* TiSb₂ in I4/mcm: SevenNet-l3i5 (machine-learned potential) heat of formation -0.41 eV per atom
* Li₃Sb in Fm3̄m: revPBE+D3(BJ)+SOC cell volume per atom 15.3 Å3/atom; vs measured: volume = 17.64 Å³/atom (diffraction)
* B2 CuSc in Pm3̄m: GGA-PBEsol (remark: without LO-TO splitting) ω_max(Γ) 196 cm-1
* diamond cubic Si in Fd3̄m, at a pressure of 6 GPa: GGA-PBEsol cell volume per atom 19.0 Å3/atom; vs measured: Si (Fd-3m) at ambient pressure: volume = 20.02 Å³/atom (diffraction)
* cubic ZnSe: GGA-PBEsol mh* (harmonic average over directions) 0.217 m_e; vs measured: hole mass = 0.6 m_e (zincblende)
* ZnTe in F4̄3m: PBE+SOC mh* (harmonic average over directions) 0.155 m_e; vs measured: hole mass = 0.6 m_e (300 K)
* ScInN2 in P4/nmm, 2 + 2 superlattice: PET-OMat-S (machine-learned potential) Voigt–Reuss–Hill shear modulus 108.3 GPa, isotropic Young's modulus in the Voigt–Reuss–Hill (VRH) scheme 269.9 GPa, polycrystalline Poisson's ratio ν (Hill average) 0.246, speed of sound (longitudinal, polycrystalline) 7.125 km s⁻¹, vt (polycrystal) 4.133 km s⁻¹, Debye temperature from elastic constants 591.6 K
* Ti₃AlGe in Pm3̄m: GGA-PBEsol compression modulus 97 GPa
* AlB₂As₃ in I4̄m2: HSE06@PBE calculated band gap 1.29 eV
* alpha-GaN, -3% [0001] uniaxial strain, lateral dimensions fixed: HSE06@PBE calculated band gap 3.40 eV; vs measured: unstrained GaN (wurtzite, P63mc): band gap = 3.5 eV
* AgInTe₂ in I4̄2d: WC (remark: doubtful: the gap is so narrow that the bands may be crossed or inverted) calculated band gap 0.05 eV; vs measured: band gap = 0.97 eV (chalcopyrite, 300 K)
* Sc₂GaN₃ in P3̄m1: GGA-PBEsol (remark: doubtful) c-axis lattice thermal conductivity at 300 K 7.827 W/(m K)